Computed values

As measured, C5H9Br4FeN2 (P21) has a volume of 15.59 Å³/atom (300 K, diffraction).
Q: What does r2SCAN+rVV10 give for C5H9Br4FeN2 (P21)?
A: The volume is 14.5 Å^3/atom.

Q: What does r2SCAN give for the Co-Ni-Rh compound CoNi6Rh (P4/mmm, #123)?
A: The magnetic moment per atom is 0.93 μB per atom.

Task: estimate the r2SCAN+rVV10 result for the niobium nickel selenide NbNiSe5 (Cmcm, #63).
Answer: lightness (L*) 74, a* (CIELAB colour) -1, b* 12 and colour coordinate C* (CIELAB) 12

Task: estimate the r2SCAN result for the scandium carbide Sc15C19 (P4/mnc, #128).
Answer: electronic DOS at the Fermi energy 0.27 per eV per atom

Task: estimate the r2SCAN+rVV10 result for the barium strontium rhodium arsenide BaSrRhAs (Amm2, #38).
Answer: Rh–As nearest-neighbor distance 2.53 angstrom, Ba–Rh nearest-neighbor distance 2.94 angstrom and Sr–As nearest-neighbor distance 3.02 angstrom

Q: What does r2SCAN give for Fe4Ni2GeSi (P-4m2, #115)?
A: The imaginary part of the interband dielectric function at 0.5 eV is 11, the imaginary part of the interband dielectric function at 0.75 eV is 8.9, the imaginary part of the interband dielectric function at 1 eV is 21, the imaginary part of the interband dielectric function at 1.25 eV is 21, the imaginary part of the interband dielectric function at 1.5 eV is 18 and the imaginary part of the interband dielectric function at 2 eV is 19.

Q: What does r2SCAN give for the tungsten molybdenum cobalt phosphide WMoCo2P4 (P-6m2, #187)?
A: The mean W Bader volume is 14.0 Å3, the mean Mo Bader volume is 13.7 Å3, the mean Co Bader volume is 9.5 Å3 and the mean P Bader volume is 14.4 Å3.

Task: estimate the r2SCAN result for the Cr-Pd-Pt compound CrPd12Pt3 (P4/mmm, #123).
Answer: mean Cr Bader volume 10.5 Å3, mean Pd Bader volume 14.8 Å3 and mean Pt Bader volume 16.9 Å3

Q: What does HSE06 give for CaPdO3 (P6322)?
A: The calculated energy gap is 3.43 eV.

Task: estimate the r2SCAN+rVV10 result for Sr4N2Br (R-3m).
Answer: mean atoms-in-molecules (AIM) charge on Sr 1.22 e, mean atoms-in-molecules (AIM) charge on N -2.01 e and mean atoms-in-molecules (AIM) charge on Br -0.84 e

Task: estimate the HSE06 result for Tl5Se2Br (I4/mcm).
Answer: calculated energy gap 0.52 eV

Q: What does r2SCAN give for the Ta-Nb-Pd compound TaNbPd2 (Pmmm, #47)?
A: The 400–700 nm absorption cross section per volume of a sphere in water in the small-particle limit is 17 μm²/μm³ and the 700–1350 nm absorption cross section per volume of a sphere in water in the small-particle limit is 3.8 μm²/μm³.